According to r2SCAN meta-GGA, NbSc₅ [Cmmm, No. 65] has a computed band gap of 0.00 eV.

At the HSE06 hybrid DFT level, AgSbS2 [Fdd2] shows a computed band gap of 1.14 eV. Experiment gives AgSbS2 (miargyrite, monoclinic, Cc) a band gap of 1.72 eV (powder, diffuse reflectance spectroscopy).

At the HSE06 hybrid DFT level, Li₂NaI₂Br [Cmc2₁, No. 36] shows a computed band gap of 5.16 eV.

At the HSE06 hybrid DFT level, MoEuSr₂O₆ [C2/m, No. 12] shows a computed band gap of 0.22 eV.

At the r²SCAN+rVV10 level, ordered Rb₀.₅Li₀.₅TlSe [Pmc2₁, No. 26] shows a computed band gap of 1.78 eV.

According to r2SCAN meta-GGA, Pt₅Rh₄Co [Pmmm, No. 47] has a computed band gap of 0.00 eV.

According to HSE06 hybrid DFT, C₆H₇BrO₄ [P-1, No. 2] has a computed band gap of 5.69 eV.

At the HSE06 hybrid DFT level, Ca4As2S [I-42d] shows a computed band gap of 2.37 eV.

At the r²SCAN+rVV10 level, Y₁₀B₂Br₁₅ [P-1, No. 2] shows a computed band gap of 0.00 eV.

At the HSE06 hybrid DFT level, Bi₂Te₂S [R3m, No. 160] shows a computed band gap of 1.25 eV. In the lab, Bi2Te2S (R-3m) shows a band gap of 0.22 eV (polycrystal, from the Seebeck coefficient against temperature).

At the r2SCAN meta-GGA level, LiPdIn2 [Fm-3m] shows a computed band gap of 0.00 eV.

According to r²SCAN+rVV10, SnInBr₂F [P2₁/m, No. 11] has a computed band gap of 2.36 eV.